DFT results

Measurements on FeTe2 (Pnnm) find a volume of 21.44 Å³/atom (diffraction).
Q: What does LDA give for marcasite FeTe2 in Pnnm?
A: The cell volume per atom is 19.7 Å³ per atom.

Q: What does r2SCAN give for Al1 As3 In3 N1 in R3m?
A: The formation energy from the elements is -0.30 eV/atom.

Task: estimate the WC result for Ge1 Si2 in P3m1 (+1.2% uniaxial strain along [0001]).
Answer: E_strained − E_unstrained 1.538 meV per atom and tension-positive uniaxial stress 1.973 GPa

Task: estimate the PBEsol result for cubic perovskite CsMgCl3 in Pm-3m.
Answer: bulk modulus B0 36 GPa

Task: estimate the PBEsol result for Ta1 Ti1 Zn2 in P4/mmm.
Answer: single-crystal elastic constant C12 116.2 GPa, single-crystal elastic constant C13 114.0 GPa, single-crystal elastic constant C33 196.8 GPa, single-crystal elastic constant C44 121.8 GPa, largest local spin magnetic moment μ_spin 0.088 Bohr magnetons and νH 0.293

Measurements on unstrained Ru1 Sn2 (I4/mcm) find a volume of 19.37 Å³/atom (diffraction).
Q: What does r2SCAN give for Ru1 Sn2 in I4/mcm (-1% biaxial strain in the (110) plane)?
A: The cell volume per atom is 19.3 Å³ per atom.

Q: What does PBEsol+D3(BJ) give for Al1 As1 Ga2 P2 in P3m1?
A: The formation energy from the elements is -0.35 eV/atom.

When unstrained Fe0.5Pd0.5 (alloy, Fm-3m) is measured, the saturation moment per atom is 1.586 μB.
Q: What does PBEsol give for FePd (iron palladium) in I41/amd (+1% biaxial strain in the (001) plane, other dimensions held)?
A: The magnetization M is 1.64 Bohr magnetons per atom.

Q: What does MACE-MPA-0 (machine-learned potential) give for Al1 Ga1 Sc2 in Fm-3m?
A: The bulk modulus B0 is 79 GPa.

Task: estimate the r2SCAN result for TiCuZn in P4mm.
Answer: basal-plane ρe-ph at room temperature 23.10 μΩ cm, phonon-limited resistivity along the c axis at room temperature 29.90 μΩ cm, λep 0.629 and 300 K electron mean free path 3.808 nm

Q: What does r2SCAN give for Al4 Co1 in I4/mmm?
A: The cell volume per atom is 14.1 Å³ per atom.

Task: estimate the r2SCAN result for Lu2 Se1 Si1 in R-3m.
Answer: theoretical density 8.235 g/cm3, average nearest-neighbour interatomic distance 2.813 Å, a 4.005 Å, lattice constant c 19.90 Å and Lu-site bond length averaged over the 6 nearest neighbours 2.847 Å